{"formula": "tetragonal BiLi₂Mg", "sg": "P4/mmm, #123", "case": "substitutional In impurity at the Bi site, 1 out of 8", "xc": "PET-OMat-S (machine-learned potential)", "ΔE_sub [eV]": 0.57}
{"formula": "xenotime YPO4", "sg": "I41/amd", "case": "(110) surface, 4.9 Å film", "xc": "PBE0", "calculated E_g [eV]": 6.81, "experimental value": "bulk YPO4 (I41/amd): optical gap 8.55 eV (powder, 7 K, exciton peak in VUV luminescence excitation spectrum)"}
{"formula": "K2Be2AsP", "sg": "P-6m2", "xc": "PBEsol", "calculated smallest direct gap [eV]": 0.985}
{"formula": "tetragonal Hf₃Se₄Si₄Zr", "sg": "I4mm, #107", "xc": "PET-OMAD-S+D3(BJ) (machine-learned potential)", "B_0 [GPa]": 128}
{"formula": "MoP2", "sg": "Cmc21", "case": "(010) surface, 11.1 Å film", "xc": "PBE", "electronic DOS in a window of about ±0.2 eV centered on the Fermi energy [states/eV per atom]": 0.243}
{"formula": "cuprite (Cu₂O)", "xc": "r2SCAN", "volume [Å³/atom]": 12.8, "experimental value": "volume 12.96 Å³/atom (diffraction)"}
{"formula": "tetragonal Cl₇Mn₂Rb₃", "sg": "I4/mmm, #139", "case": "neutral Mn self-interstitial, 24-atom host supercell", "xc": "AM05+U", "remark": "doubtful: the moment doesn't fit the electron count, so bands are partly filled on this k-mesh", "total spin moment per cell [μB]": 24.34, "highest spin magnetic moment among all atomic sites [μB]": 4.629}
{"formula": "O₅V₂", "case": "thin (010)-oriented layer, ca. 12 Å thick", "xc": "PBEsol", "electron affinity [eV]": 5.44}
{"formula": "rhombohedral HfN₅Ti₄", "sg": "R3̄m, #166", "case": "neutral missing N atom (site 2 of 3), 40-atom host supercell", "xc": "r2SCAN", "mean radial shift ⟨Δr⟩ of the defect's first neighbours (negative if inward) [Å]": 0.067, "largest displacement magnitude among host-lattice atoms [Å]": 0.069}
{"formula": "TiTaCo2Si2", "sg": "Pmn21", "xc": "MACE-MPA-0 (machine-learned potential)", "E_f [eV per atom]": -0.79}
{"formula": "rhombohedral O₃Ti₂", "sg": "R3̄c, #167", "xc": "LDA", "a [Å]": 4.999, "lattice parameter c [Å]": 13.78, "mass density [g cm⁻³]": 4.804, "mean nearest-neighbor separation [Å]": 1.982, "shortest interatomic distance [Å]": 1.982, "experimental value": "a = 5.158, c = 13.611 Å (corundum, 296 K), density 4486 kg/m³, or 4.486 g/cm³ (corundum type)"}
{"formula": "NbMo2", "sg": "P-3m1", "case": "Ta substituting for Nb, 25% Ta", "xc": "r2SCAN", "electronic DOS in a window of about ±0.4 eV centered on the Fermi energy [states/eV per atom]": 0.544}